Computed values

In substituting for Zn in Ba2ZnNAs (P21/m) (1 in 8) was studied in TM (remark: doubtful: it includes the strain energy of another functional's geometry), where its substitution energy equals 0.69 eV.

Within DFT-HSE06, the (10-10) surface of HfPdIn (P-62m) (6.6 Å film) is found to have a DOS within ~0.2 eV of E_F of 0.635 states/eV per atom.

Within DFT-HSE06, a (10-10) slab of ZnCuY (P-62m, #189) (12.2 Å thick film) (remark: doubtful) is found to have a DOS within ~0.2 eV of E_F of 0.739 states/eV per atom.

A neutral copper monovacancy in Zn3Cu2Ag (P4/mmm, #123) (24-site supercell) was studied in DFT (LDA), where its DOS within ~0.4 eV of E_F equals 0.262 states/eV per atom.

Ga substituting for Al (next to 9 Al and 3 Cu) in CoCuAl4 (P3m1) (1 in 16) was studied in optB88-vdW (remark: doubtful: it includes the strain energy of another functional's geometry), where its substitution energy equals 0.24 eV.

Within DFT-r2SCAN, the (100) surface of Al2MoO6 (P42/mnm) (4.5 Å film) is found to have an E_vac − E_CBM of 5.76 eV.

Within DFT-r2SCAN, a neutral arsenic monovacancy (8-fold site) in La4Ba2As3N2 (I4/mmm, #139) (supercell size: 33 atoms, reference: pure elements) is found to have a formation enthalpy of 4.53 eV.

Within DFT-r2SCAN, a neutral zirconium-on-germanium antisite defect (site 1 of 3) in Ni6ZrGe6 (P-31m, #162) (39-site supercell) is found to have a DOS within ~0.4 eV of E_F of 0.590 states/eV per atom.

Within rSCAN, CrRbSe2 (P-3m1, #164) is found to have an effective mass of electrons of 0.47 m0.

A neutral phosphorus monovacancy (site 2 of 3) in Nb8As3P5 (Cmm2, #35) (supercell size: 32 atoms, reference: pure elements) was studied in DFT-PBEsol, where its formation enthalpy equals 4.59 eV.

Sc4Ge3 (I-43d, #220) was studied in DFT-r2SCAN, where its DOS within ~0.4 eV of E_F equals 0.485 states/eV per atom.

Within r2SCAN-L, a neutral nickel monovacancy (3-fold site) in Ni20Fe3B6 (Fm-3m, #225) (29-site supercell) is found to have a DOS within ~0.4 eV of E_F of 0.783 states/eV per atom, a spin polarization near the Fermi level of -29.86 %, a net spin magnetisation per cell of 12.65 μ_B and a max. atomic spin moment m_s of 3.233 μ_B.

Te substituting for Ag in orthorhombic AgCNS (Pnnm) (1 in 8) was studied in DD-r2SCANH, where its calculated largest gap near E_F equals 2.181 eV, its calculated HOMO-LUMO gap equals 1.841 eV, its net spin magnetisation per cell equals 1 μ_B and its max. atomic spin moment m_s equals 0.171 μ_B. When AgCNS (C2/c) is measured, the band gap is 3.4 eV (powder, nanostructure, diffuse reflectance).

Sc3ZnAl2 (P4/mmm) was studied in DFT-HSE06, where its DOS within ~0.4 eV of E_F equals 0.386 states/eV per atom.

Within HISS, the (100) surface of YRh2Ga2 (P4/nmm) (8.4 Å film) is found to have a DOS within ~0.2 eV of E_F of 0.350 states/eV per atom.

Bi3Pd8P (Cm, #8) was studied in PET-MAD-S 1.6 (machine-learned potential) (remark: doubtful: it relaxed to a cell whose proportions differ from the given one's by over 8%), where its G_Hill equals 17.55 GPa, its VRH Young's modulus equals 50.16 GPa, its maximum zone-centre vibrational frequency of the computational cell equals 341.1 1/cm, its energy relative to the composition-weighted average of Pd2P and Pd2Bi in their Cmc21 forms equals -17.28 meV atom⁻¹, its ν (Hill average) equals 0.429 and its longitudinal wave velocity of the polycrystalline aggregate equals 3.504 km/s.

AgPdS4 (P2/c, #13) was studied in DFT-r2SCAN, where its V/N equals 20.0 Å³/atom.

Within DFT-r2SCAN, a (110) slab of PdV (Pnma, #62) (7.9 Å thick film) (remark: doubtful: the cells may be in different spin or electronic states, so their differences needn't come from the stated change) is found to have a DOS within ~0.2 eV of E_F of 1.065 states/eV per atom.

Within DFT-PBEsol, Cu2NiPd3 (P4/mmm, #123) is found to have an a-axis lattice constant of 2.924 angstrom and a c lattice constant of 9.042 angstrom.

AgZnAlTe3 (P1) was studied in PET-OMat-S (machine-learned potential), where its V/N equals 30.9 Å³/atom.

Within DFT-HSE06, the (10-10) surface of BaIrO3 (P63mc) (14.8 Å film) (remark: doubtful: it includes the strain energy of another functional's geometry) is found to have a γ_surf of 0.37 J m-2.

A (10-10) slab of PdRhIr (P-3m1, #164) (9.4 Å thick film) was studied in BEEF-vdW, where its work function equals 5.29 eV.

Mo substituting for Hf in HfNb2P (Cmcm) (1 in 6) was studied in MACE-MPA-0 (machine-learned potential), where its substitution energy equals 1.36 eV.

Within DFT-r2SCAN, GaIn6N2As5 (Cm, #8) is found to have a DOS within ~0.4 eV of E_F of 0.095 states/eV per atom.

In4Sb4SeS3 (Cm) was studied in vdW-DF-C09 (remark: doubtful: it includes the strain energy of another functional's geometry), where its energy relative to the composition-weighted average of InSbSe and InSbS in their Pm forms equals -0.056 meV atom⁻¹.

Within TM, a (100) surface slab of PtCo2Mo (≈7 Å thick, Co → Ir substitution at the outermost Co sites) is found to have a net spin moment of 0.34 Bohr magnetons per atom.

A hafnium substitutional on niobium (site 2 of 4) in MoNb4CN4 (P3m1, #156) (site fraction 1/16) was studied in TM (remark: doubtful: it includes the strain energy of another functional's geometry), where its substitution energy equals -0.34 eV.

A (100) slab of Ga4Ti2Ca (I4/mmm, #139) (10.2 Å thick film) was studied in DFT-PBEsol, where its γ_surf equals 1.58 J m-2.

Within HISS+SOC, the (101) surface of Zr4NiCu (P4/mcc) (4.0 Å film) is found to have a calculated band gap E_g of 0.00 eV.

Ag3MgCa2 (P-3m1, #164) was studied in PET-OMAD-S (machine-learned potential) (remark: without LO-TO splitting), where its highest phonon wavenumber at q = 0 (without LO–TO splitting) equals 213 1/cm.

A (0001) slab of Al4Cu (R-3m, #166) (11.1 Å thick film) was studied in HISS (remark: doubtful: it includes the strain energy of another functional's geometry), where its γ_surf equals 0.79 J m-2.

Ir2La5 (C2/c, #15) was studied in DFT-r2SCAN, where its DOS within ~0.4 eV of E_F equals 1.028 states/eV per atom.